Benchmark for trippkeite (CuAs2O4)

Curie-Weiss temperature. Calculations give 37 K with r²SCAN. Measurements give 39 K (from the magnetic susceptibility, on randomly oriented crystals).

Curie temperature. Calculations give 15 K with r²SCAN. Measurements give 7.4 K (by heat capacity, on randomly oriented crystals).

Density. Calculations give 4.432 g/cm³ with GGA-PBEsol, 4.41 g/cm³ with r²SCAN, 4.57 g/cm³ with HSE06+D3, 4.56 g/cm³ with r²SCAN+rVV10, 4.562 g/cm³ with r²SCAN+D3(BJ), 4.44 g/cm³ with r²SCAN+U and 4.58 g/cm³ with r²SCAN+U+rVV10. Experiment gives 4.49 g/cm³ (trippkeite, single crystal).

Net moment. Calculations give 0.143 μB/atom with GGA-PBE, 0.143 μB/atom with revTPSS, 0.143 μB/atom with PBE0, 0.143 μB/atom with HSE06+D3, 0.143 μB/atom with LAK, 0.143 μB/atom with GGA-PBEsol, 0.143 μB/atom with r²SCAN0, 0 μB/atom with LDA, 0.143 μB/atom with r²SCAN, 0.143 μB/atom with SCAN, 0.143 μB/atom with MS2, 0.143 μB/atom with HSEsol, 0.143 μB/atom with r²SCAN+D3(BJ) and 0.143 μB/atom with HSE. Experiment gives 0.15 μB (saturation moment per atom, tetragonal trippkeite (schafarzikite type), 1.85 K, SQUID magnetization).

Lattice constant a. Calculations give 8.856 Å with PBE0, 8.626 Å with SCAN, 9.164 Å with GGA-PBE, 8.63 Å with revPBE+D3, 8.749 Å with MS2, 8.581 Å with r²SCAN+D4, 8.883 Å with HSE, 8.43 Å with LDA, 9.199 Å with B3LYP, 8.683 Å with r²SCAN, 8.617 Å with vdW-DF-cx, 8.537 Å with HSE06+D3, 8.639 Å with GGA-PBEsol and 9.006 Å with AM05. In the lab it is 8.57 Å (trippkeite, X-ray powder diffraction).

Lattice constant c. Calculations give 5.531 Å with r²SCANh, 5.543 Å with r²SCAN, 5.563 Å with GGA-PBEsol, 5.562 Å with HSE, 5.614 Å with LAK, 5.514 Å with r²SCAN0, 5.561 Å with PBE0, 5.528 Å with r²SCAN+D3, 5.506 Å with LDA, 5.558 Å with revTPSS, 5.526 Å with r²SCAN+rVV10, 5.645 Å with GGA-PBE, 5.612 Å with PBE+D3 and 5.584 Å with AM05. Measurements give 5.573 Å (tetragonal trippkeite (schafarzikite type), crystal structure determination).

Highest zone-center phonon (calculated without LO-TO splitting). Calculations give 741 cm⁻¹ with PBE+D3, 785 cm⁻¹ with r²SCAN+rVV10, 787 cm⁻¹ with r²SCAN+D4, 789 cm⁻¹ with LAK, 749 cm⁻¹ with AM05, 750 cm⁻¹ with GGA-PBEsol, 742 cm⁻¹ with revPBE+D3, 681 cm⁻¹ with vdW-DF2, 784 cm⁻¹ with r²SCAN, harmonic, 734 cm⁻¹ with GGA-PBE, 716 cm⁻¹ with BEEF-vdW, 767 cm⁻¹ with LDA, 784 cm⁻¹ with r²SCAN and 791 cm⁻¹ with MS2. In the lab it is 806.4 cm⁻¹ (tetragonal trippkeite (schafarzikite type), 295 K, Raman spectroscopy) and 810 cm⁻¹ (micro-Raman).

Volume. Calculations give 14.83 Å³/atom with r²SCAN+U, 14.93 Å³/atom with r²SCAN, 14.5 Å³/atom with r²SCAN+D3, 15.27 Å³/atom with revTPSS, 15.16 Å³/atom with PBE+D3, 14.75 Å³/atom with vdW-DF-cx, 16.17 Å³/atom with AM05, 14.94 Å³/atom with optB86b-vdW, 14.85 Å³/atom with GGA-PBEsol, 15.58 Å³/atom with PBE0, 13.98 Å³/atom with LDA, 14.73 Å³/atom with SCAN, 14.59 Å³/atom with r²SCAN0 and 15.08 Å³/atom with MS2. Experiment gives 14.69 Å³/atom (diffraction) and 14.65 Å³/atom (diffraction).